K2NiF4-type TiSr₂O₄, +1.2% shear deformation between [110] and [001] by r²SCAN+D3(BJ)-ATM -> lowest optical phonon at the zone centre (negative if imaginary) 119.8 cm⁻¹, mean electronic relative permittivity 4.555, long-wavelength refractive index (mean over directions) 2.134 [measured: unstrained TiSr2O4 (I4/mmm): electronic permittivity = 4.5 (powder, infrared reflectivity fit)]